Calculated properties

| Crystal | Symmetry | System | Method | Remark | Volume per atom [Å^3/atom] | experiment |
|---|---|---|---|---|---|---|
| tetragonal hafnia | - | (001) biaxial strain, ε = -1% | rSCAN | - | 10.7 | unstrained HfO2 (P21/c): volume 11.53 Å³/atom (diffraction) |
| PbMgSSe | Pmm2 | - | GGA-PBE | - | 26.5 | - |
| PbIrPAs | P3m1 | +1% biaxial strain in the (0001) plane | r²SCAN | - | 25.4 | - |
| AuBiTeSe | R3m | - | r²SCAN | - | 26.4 | - |
| PtSn₄ | Ccce | - | GGA-PBEsol | - | 23.4 | volume 23.39 Å³/atom (diffraction) |
| ZrSi2C3 | P3m1 | - | PET-MAD-S 1.6 (machine-learned potential) | - | 12.3 | - |
| BaCaTi₂O₆ | P4/mmm | - | rigid-ion Morse (force field) | - | 12.1 | - |
| TmMn₃Cd₂ | P6/mmm | - | GGA-PBE | - | 18.9 | - |
| BaCaHfTiO₆ | I4̄ | under 10 GPa | DFT-LDA | - | 11.8 | - |
| cubic cesium tin(IV) bromide | - | - | r2SCAN+SOC | - | 36.8 | - |
| MgCdGe₂P₄ | I4̄ | - | PET-OMat-S (machine-learned potential) | - | 22.8 | - |
| Cs2NaInF6 | Fm-3m | - | GGA-PBEsol | - | 17.5 | volume 17.65 Å³/atom (diffraction) |
| PbSn | I-4m2 | - | MACE-MPA-0 (machine-learned potential) | - | 30.8 | - |
| Pt₄Se₅Te₃ | P3m1 | - | PBE+D3(BJ) | - | 21.3 | - |
| Cu₂AgSn | Fm3̄m | - | r²SCAN | doubtful | 15.7 | - |
| ZrVN2 | Pmmm | - | GGA-PBE | - | 10.9 | - |
| copper silver selenide | Cmcm | - | DFT-LDA | - | 18.3 | AgCuSe (Pmmn): volume 17.57 Å³/atom (diffraction) |
| 24R-silicon carbide | - | (0001) biaxial strain, ε = +2.4% | GGA-PBE | - | 11.0 | unstrained SiC (24-layer polytype, R3m): volume 10.37 Å³/atom (diffraction) |
| Co₂PtPd | P4/mmm | - | GGA-PBE | - | 13.4 | - |
| tantalum monocarbide | P6₃mc | - | PET-OMat-S (machine-learned potential) | - | 14.1 | TaC (Fm-3m): volume 11.04 Å³/atom (diffraction) |
| orthorhombic tridymite (silicon dioxide) | C222₁ | - | non-SCC DFTB (tight binding) | - | 13.9 | volume 15.08 Å³/atom (diffraction) |
| ScSbSe₂Te | R3m | - | PBE+D3(BJ) | - | 26.3 | - |
| Ti3Al5 | Pmmm | - | GGA-PBE | - | 16.0 | - |
| Cd₄SeTe₃ | Cm | (100) biaxial strain, ε = -2.4% | PW91 | - | 33.6 | - |